DFT results

PBEsol predicts that ordered AlAs0.25Sb0.75 (Cmmm) (at 6 GPa) has a mean atomic volume of 19.1 Å³/atom.
LDA predicts that Bi2Te3 (R-3m) (-1.5% biaxial strain in the (0001) plane) has a mean atomic volume of 32.7 Å³/atom. When unstrained Bi2Te3 (R-3m) is measured, the volume is 33.95 Å³/atom (diffraction).